CeNiGa (101) (Pnma)
functional: RPBE
E$_{ad}$ of N using RPBE: -1.31 eV

ZnMoO4 (I-4)
functional: r2SCAN+U
volume: 25.0 Å³ per atom
observed: ZnMoO4 (P-1): volume 14.27 Å³/atom (diffraction)

Ba$_{6}$Ga$_{2}$O$_{9}$ (I4/m)
functional: r²SCAN
crystallographic density D$_{x}$: 6.00 g/cm^3
formation energy with respect to competing phases: -13 meV atom⁻¹
cohesive energy per atom: 5.25 eV atom⁻¹

RuB2-type osmium diboride (010)
functional: r2SCAN+rVV10
workfunction: 5.31 eV